Simulation summary

Calculations on 10H-SiC (P3m1) (+1% uniaxial strain along [1-100]) with Tersoff (force field) yield a volume of 9.9 Å^3/atom. Experimentally, unstrained SiC (P3m1) has a volume of 10.34 Å³/atom (diffraction).